First-principles data

We ran LDA on TiS3 (Cmcm) (remark: without LO-TO splitting) and found that its highest phonon wavenumber at q = 0 (without LO–TO splitting) is 523 1/cm. Measurements on TiS3 (monoclinic, P21/m) find a highest zone-centre phonon of 556 cm⁻¹ (300 K, Raman spectroscopy).

When Y2C3N6 (C2/m, #12) (-1.5% (001) biaxial strain) is calculated with r2SCAN (remark: without LO-TO splitting), the highest phonon wavenumber at q = 0 (without LO–TO splitting) is 2116 1/cm.